First-principles data

We ran rev-vdW-DF2 on tetragonal Cs3Ag2I (P4/mmm, no. 123) and found that its elastic constant C33 is 18.52 GPa, its elastic constant C44 is 7.36 GPa, its Poisson's ratio (Hill average) is 0.216, its longitudinal speed of sound in a polycrystal is 2.114 km/s, its transverse speed of sound in a polycrystal is 1.272 km/s and its elastic Debye temperature is 116.8 K.
We ran PBEsol+D3(BJ) on wurtzite-stannite Cu2ZnSnSe4 (remark: doubtful: it includes the strain energy of another functional's geometry) and found that its formation energy is -0.3 eV per atom. Experimentally, Cu2ZnSnSe4 (I-4) has a formation enthalpy of -0.5079 eV/atom (calorimetry of direct synthesis from the elements).
When orthorhombic RePd2 (Cmcm, no. 63) (on the lattice of ReNi2) is calculated with HISS, the computed band gap is 0.0 eV.
When InS (R-3m) is calculated with PBE0, the computed smallest direct gap is 2.223 eV. As measured, InS (β, orthorhombic) has a smallest direct gap of 2.58 eV.
We ran optB88-vdW on monoclinic PtSnSeS2 (C2/m, no. 12) (-1.5% biaxial strain in the (010) plane) and found that its volume is 25 Å³ per atom.
We ran GGA-PBEsol on LaTiNi2 (Amm2) and found that its mean Fermi velocity is 2.401 10⁵ m/s, its shear modulus (Hill average) is 19.53 GPa, its Young's modulus (Hill average) is 54.02 GPa, its Drude plasma energy (mean over directions) is 3.509 eV, its resistivity times mean free path, ρλ (mean over directions) is 11.90 10⁻¹⁶ Ω m² and its Poisson's ratio (Hill average) is 0.383.
We ran r²SCAN on tetragonal ordered In0.5Ga0.5N (P-4m2, no. 115) (+1% biaxial strain in the (100) plane) and found that its volume is 14 Å³ per atom.
We ran LDA on orthorhombic Co3Cu2Ge (Cmmm, no. 65) (remark: doubtful: it includes the strain energy of another functional's geometry) and found that its formation energy is 0.0 eV per atom.
We ran r²SCAN on CrRh2 (P63/mmc) (+1% biaxial strain in the (11-20) plane) and found that its strain normal to the (11-20) plane is -0.520 %.
We ran PET-MAD-S 1.6+D3(BJ) (machine-learned potential) on Sr2SeF2 (I4/mmm) and found that its shear modulus (Hill average) is 31.57 GPa, its Young's modulus (Hill average) is 79.38 GPa, its elastic constant C11 is 128.8 GPa, its elastic constant C12 is 6.67 GPa, its elastic constant C13 is 26.69 GPa and its elastic constant C33 is 113.0 GPa.
When Ca6AlGa3As8 (P1) is calculated with SCAN (remark: doubtful: it includes the strain energy of another functional's geometry), the energy of mixing from Ca3Al2As4 and Ca3Ga2As4 in the C2/c structure is 0.074 meV/atom.
When cubic CdHf3N4 (Pm-3m, no. 221) is calculated with BEEF-vdW, the volume is 12 Å³ per atom.